Computed values

At the HSE06@PBE level, the (112̄0) facet of trigonal ordered In₀.₅Ga₀.₅P (P3m1) (film 6.0 angstroms in thickness) shows a calculated band gap of 1.77 eV. Measurements on bulk In0.5Ga0.5P (alloy, F-43m) find a band gap of 1.9 eV (295 K).
At the DFT (PBE) level, orthorhombic MgInPt₂Zn₂ (Imm2) shows a calculated band gap of 0.00 eV.
According to DFT (PBEsol), the (100) facet of perovskite YCrO₃ (film 5.5 angstroms in thickness) (remark: not the ground state) has a calculated band gap of 0.40 eV.
According to HSE06@PBE, the (010) facet of monoclinic ordered LiGa₀.₅Al₀.₅O₂ (C2/m) (film 5.7 angstroms in thickness) has a calculated band gap of 4.76 eV.
At the PBE+D3(BJ) level, the (010) facet of monoclinic GaAlS₃ (Cm) (film 3.6 angstroms in thickness) shows a calculated band gap of 1.40 eV.
According to HSE06 hybrid DFT, a nanosheet of orthorhombic BN (Fmm2) (2 monolayers) has a calculated band gap of 5.46 eV. As measured, BN (hexagonal, trilayer, P63/mmc) has a band gap of 6.2 eV (few layers, doped, 3 layers, 4.7 K, scanning tunnelling spectroscopy).
At the PBEsol0 level, rhombohedral TiSi₄C₅ (R3m) shows a calculated band gap of 2.50 eV.
According to DFT-LDA, InSbSeTe2 (R3m) (remark: doubtful: the gap is so narrow that the bands may be crossed or inverted) has a calculated band gap of 0.04 eV.
At the DFT (PBEsol) level, a thin film exposing the (100) face of ordered Zr₀.₅Ti₀.₅O₂ (≈8 Å thick, O → S substitution at the outermost O sites) shows a calculated band gap of 2.72 eV.
At the DFT (PBEsol) level, the (101̄0) facet of trigonal CV₂ (P3̄m1) (film 7.5 angstroms in thickness) shows a calculated band gap of 0.00 eV. In experiments on bulk VC0.5 (alloy, orthorhombic, Pbcn), the band gap is 0 eV (a metal, no gap).
At the HSE06 hybrid DFT level, a nanosheet of monoclinic ordered W₀.₅Mo₀.₅SeTe (Pm) (1-layer slab) shows a calculated band gap of 1.79 eV.
According to HSE06@PBE, the (110) surface of zinc-blende AlAs (F-43m) (8.0 Å film) has a calculated band gap of 1.86 eV. As measured, bulk AlAs (F-43m) has a band gap of 2.16 eV (approximate).
According to vdW-DF2, ZrOs2 (P63/mmc) has a calculated band gap of 0.00 eV. In experiments on it, the band gap is 0 eV (a metal, no gap).
According to PBE+D3(BJ), wurtzite AlN has a calculated band gap of 4.19 eV. In the lab, AlN (P63mc) shows a band gap of 6.2 eV (adamantine, 300 K).
According to r2SCAN meta-GGA, the (112̄0) facet of trigonal ordered Hg₀.₅Zn₀.₅Se₀.₅Te₀.₅ (P3m1) (film 6.4 angstroms in thickness) has a calculated band gap of 1.82 eV.
At the HSE06@PBE level, the (112̄0) facet of rhombohedral ordered Mg₀.₅Hg₀.₅S (R3m) (film 4.1 angstroms in thickness) shows a calculated band gap of 3.65 eV.
According to DFT (PBE), Zr2Ti3MoN6 (Cm) has a calculated band gap of 0.00 eV.
According to rVV10, orthorhombic Ti₂ZrRuO₈ (Immm) has a calculated band gap of 0.00 eV.
At the HSE06@PBE level, the (101̄0) facet of wurtzite GaN (P6₃mc) (film 8.3 angstroms in thickness) shows a calculated band gap of 2.83 eV. When bulk GaN (wurtzite, P63mc) is measured, the band gap is 3.4 eV (at Γ).
According to DFT (PBE), orthorhombic LaLuO₃ (Pnma) has a calculated band gap of 4.67 eV. Experiment gives it an optical gap of 5.6 eV (at an unstated temperature, on a single crystal).
At the HSE06@PBE level, the (010) facet of monoclinic ordered GeS₀.₄Te₀.₆ (Cm) (film 4.0 angstroms in thickness) shows a calculated band gap of 2.00 eV.
According to HSE03, a (100) film of Pt2GeSi (about 7 Å thick (on the ordered crystal's own axes)) has a calculated band gap of 0.00 eV.
At the DFT (PBEsol) level, the (110) facet of NaCl-type RbBr (film 14.5 angstroms in thickness) shows a calculated band gap of 3.79 eV. In the lab, bulk RbBr (Fm-3m) shows an optical gap of 6.6 eV (lowest absorption peak).
According to HSE06@PBE, the (11-20) surface of GaAl2N3 (P3m1) (7.8 Å film) has a calculated band gap of 3.31 eV. Experiment gives GaAl2N3 (alloy, P63mc) a band gap of 4.87 eV (film, optical transmittance and reflectance).